Computed values

We ran DFT-PBEsol on thortveitite-type magnesium pyroarsenate and found that its crystallographic density Dx is 3.944 g cm⁻³, its average distance from each atom to its closest neighbor is 1.766 Å, its unit cell dimension a is 6.477 Å, its lattice parameter b is 8.612 Å, its lattice constant c is 4.801 Å and its β (conventional cell) is 102.5 degrees. In experiments on it, the density is 3.982 g/cm³ (thortveitite type, directly measured density) and a = 6.567, b = 8.524, c = 4.739 Å (X-ray diffraction, on the paper's own axes). We ran DFT-PBE on CrNb2N3 (space group I4/mmm, tetragonal) (remark: not the ground state) and found that its crystallographic density Dx is 7.537 g cm⁻³, its average distance from each atom to its closest neighbor is 2.110 Å, its unit cell dimension a is 3.071 Å, its lattice constant c is 13.07 Å and its average distance from the Cr site to its 6 nearest neighbors is 2.129 Å. When ZrNbN2 (space group P4/mmm, tetragonal) is calculated with DFT-PBEsol, the crystallographic density Dx is 7.924 g cm⁻³, the average distance from each atom to its closest neighbor is 2.231 Å, the unit cell dimension a is 3.157 Å, the lattice constant c is 4.462 Å and the average distance from the Zr site to its 6 nearest neighbors is 2.232 Å. We ran PBE+D3(BJ) on TaW2ReSe8 (space group Pmm2) and found that its crystallographic density Dx is 9.556 g cm⁻³, its average distance from each atom to its closest neighbor is 2.535 Å, its unit cell dimension a is 3.326 Å, its lattice parameter b is 12.46 Å, its lattice constant c is 5.730 Å and its average distance from the Re site to its 6 nearest neighbors is 2.523 Å. We ran DFT-r2SCAN on ordered In0.8Ga0.2P0.2Sb0.8 (space group Cm, monoclinic) and found that its crystallographic density Dx is 5.477 g cm⁻³, its average distance from each atom to its closest neighbor is 2.659 Å, its unit cell dimension a is 14.83 Å, its lattice parameter b is 4.481 Å, its lattice constant c is 10.96 Å and its β (conventional cell) is 119.3 degrees. When Mn2FePt9 (space group P4/mmm, tetragonal) is calculated with DFT-PBE, the crystallographic density Dx is 17.68 g cm⁻³, the average distance from each atom to its closest neighbor is 2.759 Å, the unit cell dimension a is 3.918 Å, the lattice constant c is 11.75 Å and the average distance from the Pt site to its 12 nearest neighbors is 2.770 Å. When NaBiSn2O6 (space group P4mm, tetragonal) is calculated with DFT-PBE, the crystallographic density Dx is 6.297 g cm⁻³, the average distance from each atom to its closest neighbor is 2.084 Å, the unit cell dimension a is 5.440 Å, the lattice constant c is 5.037 Å and the avg. 1NN shell distance (Sn site) is 1.945 Å. We ran DFT-r2SCAN on TaVN2 (space group P3m1, trigonal) and found that its crystallographic density Dx is 9.475 g cm⁻³, its average distance from each atom to its closest neighbor is 2.012 Å, its unit cell dimension a is 3.532 Å, its lattice constant c is 12.65 Å and its average distance from the V site to its 4 nearest neighbors is 2.032 Å. When YGa2N3 (space group P3m1) is calculated with DFT-PBE, the crystallographic density Dx is 5.375 g cm⁻³, the average distance from each atom to its closest neighbor is 2.012 Å, the unit cell dimension a is 3.409 Å, the lattice constant c is 16.60 Å and the average distance from the Y site to its 4 nearest neighbors is 2.198 Å. We ran DFT-PBEsol on rock-salt lead(II) telluride and found that its crystallographic density Dx is 8.322 g cm⁻³, its average distance from each atom to its closest neighbor is 3.220 Å, its unit cell dimension a is 6.441 Å and its average distance from the Pb site to its 6 nearest neighbors is 3.220 Å. When PbTe (Fm-3m) is measured, the density is 8.16 g/cm³ (altaite, 293 K) and a = 6.46 Å (cubic, 298 K). When GaZnInO4 (space group R3m, rhombohedral) is calculated with DFT-PBEsol, the crystallographic density Dx is 6.394 g cm⁻³, the average distance from each atom to its closest neighbor is 1.982 Å, the unit cell dimension a is 3.312 Å, the lattice constant c is 25.74 Å and the average distance from the Ga site to its 5 nearest neighbors is 1.933 Å. As measured, GaZnInO4 (amorphous) has a density of 5.9 g/cm³ (film, X-ray reflectivity). We ran DFT-PBEsol on Ru (ruthenium metal) (space group Im-3m, cubic) and found that its crystallographic density Dx is 12.23 g cm⁻³, its average distance from each atom to its closest neighbor is 2.612 Å, its unit cell dimension a is 3.016 Å and its min. NN distance for Ru is 2.612 Å. Experiment gives Ru (phase not stated) a density of 12.45 g/cm³ (one of several solid forms). We ran DFT (LDA) on NaFeO2 (space group R-3m) (spins alternating (11-20) planes) and found that its crystallographic density Dx is 5.131 g cm⁻³ and its average distance from each atom to its closest neighbor is 2.002 Å. Experimentally, NaFeO2 (phase not stated) has a density of 4.05 g/cm³. When ordered W0.75Mo0.25Te2 (space group P-6m2, hexagonal) is calculated with rVV10, the crystallographic density Dx is 8.679 g cm⁻³, the average distance from each atom to its closest neighbor is 2.767 Å, the unit cell dimension a is 3.597 Å, the lattice constant c is 28.49 Å and the average distance from the Te site to its 3 nearest neighbors is 2.767 Å. When LaPb2TaO6 (space group R3, rhombohedral) (R3 site ordering, fraction of unlike pairs = 59%) is calculated with DFT-PBE, the crystallographic density Dx is 8.594 g cm⁻³, the average distance from each atom to its closest neighbor is 2.163 Å, the unit cell dimension a is 6.217 Å and the lattice constant c is 28.75 Å. When WTiCN (space group R3m, rhombohedral) is calculated with DFT-PBEsol, the crystallographic density Dx is 10.83 g cm⁻³, the average distance from each atom to its closest neighbor is 2.115 Å, the unit cell dimension a is 3.025 Å, the lattice constant c is 14.96 Å and the average distance from the W site to its 6 nearest neighbors is 2.161 Å. When Hf3Ge3Si6N16 (space group P1, triclinic) is calculated with DFT-r2SCAN, the crystallographic density Dx is 5.534 g cm⁻³, the average distance from each atom to its closest neighbor is 1.768 Å, the unit cell dimension a is 6.044 Å, the lattice parameter b is 8.060 Å, the lattice constant c is 8.123 Å and the average distance from the Hf site to its 4 nearest neighbors is 2.021 Å. We ran DFT-PBEsol on La3ScAl2O9 (space group Cmmm, orthorhombic) and found that its crystallographic density Dx is 6.356 g cm⁻³, its average distance from each atom to its closest neighbor is 2.031 Å, its unit cell dimension a is 5.429 Å, its lattice parameter b is 16.31 Å, its lattice constant c is 3.893 Å and its average distance from the Sc site to its 6 nearest neighbors is 2.002 Å. When Sn2FeTaO6 (space group P4/mmm, tetragonal) is calculated with DFT-PBEsol, the crystallographic density Dx is 7.723 g cm⁻³, the average distance from each atom to its closest neighbor is 2.091 Å, the unit cell dimension a is 3.938 Å, the lattice constant c is 7.906 Å and the average distance from the Sn site to its 12 nearest neighbors is 2.799 Å. When Ba2YNbO6 (space group Fm-3m) (-0.75% biaxial strain in the (110) plane) is calculated with DFT-PBE, the crystallographic density Dx is 6.024 g cm⁻³, the average distance from each atom to its closest neighbor is 2.220 Å, the distance from barium to the closest atom in its first coordination shell is 2.983 Å, the maximum first-shell Ba–neighbour separation r_max is 3.026 Å and the out-of-plane strain normal to (110) is 0.559 %. When unstrained Ba2YNbO6 (Fm-3m) is measured, the density is 6.11 g/cm³. We ran DFT-PBEsol on Na3BrI2 (space group P4/mmm, tetragonal) and found that its crystallographic density Dx is 3.788 g cm⁻³, its average distance from each atom to its closest neighbor is 3.353 Å, its unit cell dimension a is 3.893 Å, its lattice constant c is 11.64 Å and its avg. 1NN shell distance (Na site) is 3.536 Å. When HfZr2GeO8 (space group Cm) is calculated with DFT-r2SCAN, the crystallographic density Dx is 5.855 g cm⁻³, the average distance from each atom to its closest neighbor is 1.975 Å, the unit cell dimension a is 11.10 Å, the lattice parameter b is 3.937 Å, the lattice constant c is 7.796 Å and the β (conventional cell) is 110.8 degrees. When CdSO4 (cadmium sulphate) (space group Cmcm, orthorhombic) is calculated with DFT-PBEsol, the crystallographic density Dx is 4.375 g cm⁻³, the average distance from each atom to its closest neighbor is 1.610 Å, the unit cell dimension a is 5.339 Å, the lattice parameter b is 8.274 Å, the lattice constant c is 7.166 Å and the average distance from the Cd site to its 6 nearest neighbors is 2.295 Å. In experiments on CdSO4 (orthorhombic, Pmn21), the density is 4.69 g/cm³ (298 K). We ran DFT-PBE on LiCuH2 (space group I-42d, tetragonal) and found that its crystallographic density Dx is 3.521 g cm⁻³, its average distance from each atom to its closest neighbor is 1.728 Å, its unit cell dimension a is 4.265 Å, its lattice constant c is 7.518 Å and its min. NN distance for Cu is 1.674 Å.